First-principles data

GGA-PBEsol gives Bi replacing Pb (Bi<sub>Pb</sub>) (site 1 of 2) in Pb<sub>2</sub>TlKBr<sub>6</sub> (R3) (1 out of 6) (remark: doubtful: the moment doesn't fit the electron count, so bands are partly filled on this k-mesh) a theoretical max. energy gap near E<sub>F</sub> of 1.833 eV and a theoretical energy of the lowest unoccupied state relative to the highest occupied state of 0.000 eV.
In experiments on undoped CdSnAs2 (chalcopyrite, I-42d), the band gap is 0.26 eV (298 K). HISS+SOC gives Si substituting for Sn in chalcopyrite CdSnAs2 (I-42d) (1 in 10) a theoretical max. energy gap near E<sub>F</sub> of 0.715 eV and a theoretical energy of the lowest unoccupied state relative to the highest occupied state of 0.715 eV.
HISS gives a neutral Al-on-Na antisite in a sheet of NaAlP2Se6 (40-atom cell) a theoretical max. energy gap near E<sub>F</sub> of 2.632 eV.
HSE predicts that a neutral I vacancy (next to 2 K, 3 Rb and 1 Tl) in Rb2KTlI4 (P2/m) (32-atom cell) has a theoretical max. energy gap near E<sub>F</sub> of 3.106 eV, a theoretical energy of the lowest unoccupied state relative to the highest occupied state of 0.778 eV, a net μ<sub>spin</sub> per cell of 1 Bohr magnetons and a largest local magnetic moment (spin contribution) of 0.239 Bohr magnetons.
In experiments on undoped HgO (Pnma), the band gap is 2.19 eV (powder, photoconductivity). DD-r2SCANH predicts that Zn replacing Hg (Zn<sub>Hg</sub>) in HgO (P3<sub>2</sub>21) (1 out of 12) has a theoretical max. energy gap near E<sub>F</sub> of 2.737 eV and a theoretical energy of the lowest unoccupied state relative to the highest occupied state of 2.737 eV.
HSE gives Bi replacing Rh (Bi<sub>Rh</sub>) in RhCuF<sub>6</sub> (R-3) (1 out of 4) (remark: doubtful) a theoretical max. energy gap near E<sub>F</sub> of 1.552 eV.
When CdP2 (P43212) is measured, the band gap is 2.02 eV (single crystal, 293 K). HSE gives α-CdP<sub>2</sub> a theoretical max. energy gap near E<sub>F</sub> of 2.105 eV and a theoretical energy of the lowest unoccupied state relative to the highest occupied state of 2.105 eV.
Measurements on undoped CsAgTeS3 (β-KAgTeS3 type) find a band gap of 2.4 eV. AM05 predicts that Sb substituting for S (site 3 of 3) in CsAgTeS3 (P21/c) (1 in 12) has a theoretical max. energy gap near E<sub>F</sub> of 1.143 eV and a theoretical energy of the lowest unoccupied state relative to the highest occupied state of 0.000 eV.
HSE predicts that In replacing Ga (In<sub>Ga</sub>) (next to 2 As, 1 P and 1 Sb) in Ga<sub>6</sub>PAs<sub>3</sub>Sb<sub>2</sub> (C2) (1 out of 24) has a theoretical max. energy gap near E<sub>F</sub> of 0.874 eV and a theoretical energy of the lowest unoccupied state relative to the highest occupied state of 0.874 eV.
r²SCAN predicts that a neutral Te vacancy (V<sub>Te</sub>) (next to 3 Bi) in Ge<sub>2</sub>Bi<sub>2</sub>STe<sub>4</sub> (R3m) (36-atom simulation cell) has a theoretical max. energy gap near E<sub>F</sub> of 0.327 eV and a theoretical energy of the lowest unoccupied state relative to the highest occupied state of 0.327 eV.
r²SCAN gives KLiZnO2 (C2/m) a theoretical max. energy gap near E<sub>F</sub> of 2.867 eV and a theoretical energy of the lowest unoccupied state relative to the highest occupied state of 2.867 eV.
In the lab, NbLa3O7 (phase not stated) shows a band gap of 3.9 eV (powder). HSE gives NbLa<sub>3</sub>O<sub>7</sub> (Cmcm) a theoretical max. energy gap near E<sub>F</sub> of 4.463 eV and a theoretical energy of the lowest unoccupied state relative to the highest occupied state of 4.463 eV.
rSCAN predicts that Sb replacing Ga (Sb<sub>Ga</sub>) in hexagonal GaYO<sub>3</sub> (P6<sub>3</sub>cm) (1 out of 6) has a theoretical max. energy gap near E<sub>F</sub> of 2.418 eV and a theoretical energy of the lowest unoccupied state relative to the highest occupied state of 2.418 eV.
HSE predicts that a neutral Al vacancy (V<sub>Al</sub>) (site 1 of 5) in Al<sub>7</sub>InPAs<sub>7</sub> (Cm) (32-atom simulation cell) has a theoretical max. energy gap near E<sub>F</sub> of 1.281 eV and a theoretical energy of the lowest unoccupied state relative to the highest occupied state of 0.000 eV.
HSE predicts that a neutral Cu-on-La antisite in SrLaCuTe3 (P-1) (36-atom cell) (remark: doubtful: the moment doesn't fit the electron count, so bands are partly filled on this k-mesh) has a theoretical max. energy gap near E<sub>F</sub> of 0.754 eV, a theoretical energy of the lowest unoccupied state relative to the highest occupied state of 0.000 eV, a net μ<sub>spin</sub> per cell of 1 Bohr magnetons and a largest local magnetic moment (spin contribution) of 0.207 Bohr magnetons.
In the lab, MgSiP2 (I-42d) shows a band gap of 2.34 eV (chalcopyrite, UV-vis-NIR transmittance). HSE gives chalcopyrite MgSiP<sub>2</sub> a theoretical max. energy gap near E<sub>F</sub> of 2.012 eV and a theoretical energy of the lowest unoccupied state relative to the highest occupied state of 2.012 eV.
In experiments on undoped VLuO4 (I41/amd), the band gap is 3.8 eV (single crystal). DD-RSH-CAM predicts that S replacing O (S<sub>O</sub>) in zircon VLuO<sub>4</sub> (1 out of 24) has a theoretical max. energy gap near E<sub>F</sub> of 4.822 eV and a theoretical energy of the lowest unoccupied state relative to the highest occupied state of 4.822 eV.
In the lab, ZnSe (F-43m) shows a band gap of 2.58 eV (298 K, direct). HSE gives ZnSe (R3m) a theoretical max. energy gap near E<sub>F</sub> of 2.461 eV and a theoretical energy of the lowest unoccupied state relative to the highest occupied state of 2.461 eV.
Experimentally, undoped GaCuSe2 (chalcopyrite, I-42d) has a band gap of 1.68 eV (300 K). PBE0 gives B replacing Ga (B<sub>Ga</sub>) in chalcopyrite GaCuSe<sub>2</sub> (1 out of 10) a theoretical max. energy gap near E<sub>F</sub> of 2.242 eV and a theoretical energy of the lowest unoccupied state relative to the highest occupied state of 2.242 eV.
HSE06+D3(BJ) predicts that a neutral Pt vacancy (V<sub>Pt</sub>) (next to 6 Se) in Pt<sub>2</sub>Hf<sub>2</sub>S<sub>3</sub>Se<sub>5</sub> (P3m1) (48-atom simulation cell) has a theoretical max. energy gap near E<sub>F</sub> of 0.485 eV and a theoretical energy of the lowest unoccupied state relative to the highest occupied state of 0.485 eV.
HSE gives Pb<sub>4</sub>S<sub>3</sub>Se (R-3m) a theoretical max. energy gap near E<sub>F</sub> of 0.827 eV and a theoretical energy of the lowest unoccupied state relative to the highest occupied state of 0.827 eV.
In the lab, BaS3 (P-421m) shows a band gap of 2.51 eV (nanostructure, diffuse reflectance). DD-RSH-CAM predicts that Ca replacing Ba (Ca<sub>Ba</sub>) (10-fold site) in BaS<sub>3</sub> (P2<sub>1</sub>2<sub>1</sub>2) (1 out of 8) has a theoretical max. energy gap near E<sub>F</sub> of 2.499 eV and a theoretical energy of the lowest unoccupied state relative to the highest occupied state of 2.499 eV.
HSE gives MgSO4 (I-4) a theoretical max. energy gap near E<sub>F</sub> of 7.531 eV and a theoretical energy of the lowest unoccupied state relative to the highest occupied state of 7.531 eV.
TPSSh predicts that HgAl2S4 (I-4) has a theoretical max. energy gap near E<sub>F</sub> of 2.959 eV and a theoretical energy of the lowest unoccupied state relative to the highest occupied state of 2.959 eV.